Computed values

ferric selenite (P6_3/m, no. 176)
functional: BEEF-vdW
lattice parameter along the a axis: 8.139 Å
unit cell dimension c: 7.548 Å
observed: a = 7.872, c = 7.326 Å (293 K, diffraction)

LaVI5O16 (P21/c)
functional: revPBE
lattice parameter along the a axis: 7.901 Å
b: 18.622 Å
unit cell dimension c: 13.083 Å
angle β between lattice vectors a and c: 123.89 degrees

rock-salt BaO (Fm-3m)
functional: BLYP
lattice parameter along the a axis: 5.650 Å
observed: a = 5.5 Å (fcc)

1T-germanium diiodide
functional: DFT (PBEsol)
lattice parameter along the a axis: 4.195 Å
unit cell dimension c: 6.910 Å
observed: a = 4.245 Å (CdI2 type)